Computed values

Formula & Symmetry & Method & Remark & Lattice parameter a [Å] & c-axis lattice parameter [Å] & Volumetric mass density [g/cm³] & Mean NN distance [Å] & experiment \\
\hline
HoSeH & P-6m2 & GGA-PBEsol & not the ground state & 3.773 & 3.835 & 8.602 & 2.420 & a = 3.816 Å \\